crystal, space group, system, method, remark, result, experiment
ZrSnTe4, -, "two-dimensional crystal, +2% equibiaxial in-plane strain", PBEsol, doubtful, density of states within about 0.2 eV of the Fermi energy 0.380 states/eV per atom, -
marcasite-type RuSb2, -, -, LAK, -, volume 22.6 Å^3/atom, volume = 21.05 Å³/atom (diffraction)
YAu2, "P6/mmm, hexagonal", at 3 GPa, WC, doubtful, Fermi-surface average of v_F 5.275 10⁵ m/s, -
InAl3O6, "Pm, monoclinic", -, PBE, -, m_e* 0.33 m0, -
MnFeGaO4, Imma, -, PBE+U, -, volume 11.4 Å^3/atom, -
rhombohedral Al4C3, R-3m, +4.5% biaxial strain in the (0001) plane, PBE, -, unit-cell parameter a 3.505 Å; cell parameter along the c axis 24.80 Å; D_calc 2.718 g/cm^3; average nearest-neighbor distance 2.006 Å; d_min(Al–first shell) 1.924 Å; maximum first-shell bond length around aluminum 2.132 Å, "unstrained Al4C3 (R-3m): a = 3.33, c = 24.89 Å (X-ray diffraction), density = 2.99 g/cm³ (specific gravity)"
Co3Ag3Sn2, "R3m, rhombohedral", -, MACE-MPA-0 (machine-learned potential), -, volume 17.5 Å^3/atom, -
fluorite-type PtGa2, -, -, PBE, without LO-TO splitting, highest-frequency Γ mode without LO–TO splitting 164 cm⁻¹, -
NiO, "R-3m, rhombohedral", +1% axial strain in the [11-20] direction, PBEsol, -, mean transverse normal strain -0.375 %, -
Li2InAlS4, "I-4, tetragonal", fixed Li2InAlSe4 cell, PBE0@PBE, -, calculated E_g 4.31 eV, -
L21 TaRu2Al, -, -, WC, without LO-TO splitting, highest-frequency Γ mode without LO–TO splitting 306 cm⁻¹, -
IrNi3Sn4, "R3m, rhombohedral", -, LDA, -, density of states within about 0.2 eV of the Fermi energy 0.410 states/eV per atom, -
ScInBN3, "P3m1, trigonal", -, PBEsol, -, calculated E_g 1.11 eV, -
In3AlP4, "Cm, monoclinic", -1.6% axial strain in the [001] direction, PBE, -, calculated minimum direct band gap 0.980 eV, "In3AlP4 (alloy, P63mc): band gap = 2.05 eV (nanostructure, 300 K, cathodoluminescence)"
AuCu5I6, "P3m1, trigonal", +2% equibiaxial strain in (11-20), PBEsol, -, mean biaxial stress (tension positive) 1.340 GPa, -
D03 Fe3Ga, Fm-3m, -, MACE-MPA-0 (machine-learned potential), -, lowest zone-center optical phonon frequency (negative if imaginary) 194.8 cm⁻¹, -